Calculated properties

[r2SCAN] Cd6SeSTe4 in P3, +2.4% uniaxial strain along [1-100]: lattice constant a = 7.918 Å, lattice constant c = 7.337 Å, density = 5.502 g/cm³, mean distance to the nearest neighbour = 2.693 Å, shortest distance from S to its first shell of neighbours = 2.559 Å, longest distance from S to its first shell of neighbours = 2.612 Å
[PET-OMAD-S (machine-learned potential)] Hf₃ZrTi₂N₆ (hafnium zirconium titanium nitride) in Pm, monoclinic: formation energy = -1.93 eV/atom
[r2SCAN] Ti₃V₃Al₂C₄ (titanium vanadium aluminum carbide) in P3̄m1, trigonal: volume = 11.7 Å³/atom
[PBE] Si₂GeSb₄ in P2₁/m, monoclinic: formation energy = 0.33 eV/atom
[PBEsol] scandium niobate in P4̄m2, tetragonal (remark: doubtful): electron effective mass = 0.60 m_e
[r2SCAN] titanium dioxide in P3₂21, trigonal (remark: without LO-TO splitting): highest zone-center phonon = 989 cm-1 [observed: TiO2 (rutile, P42/mnm): highest zone-centre phonon = 826 cm⁻¹ (Raman)]
[GFN1-xTB (tight binding)] CSi₉ in I4̄, tetragonal, +3% shear deformation between [100] and [001]: energy relative to the unstrained cell = 3.786 meV/atom, shear stress = 2.099 GPa
[LDA] wurtzite CdS in P63mc: volume = 24.1 Å³/atom [observed: volume = 25.12 Å³/atom (diffraction)]
[HSE06] SnSi₂Ge₃ in I4̄m2, tetragonal: calculated band gap = 0.82 eV
[LDA] Ga₆P₄SbAs in Pm, monoclinic: hole mass (harmonic mean over directions) = 0.142 m_e
[PBEsol] gamma-Zn3P2O8 in P21/c, +2% uniaxial strain along [010] (remark: doubtful): hole mass (harmonic mean over directions) = 2.342 m_e
[HSE06@PBE] lead dihydride in Pnma, orthorhombic: calculated smallest direct gap = 1.590 eV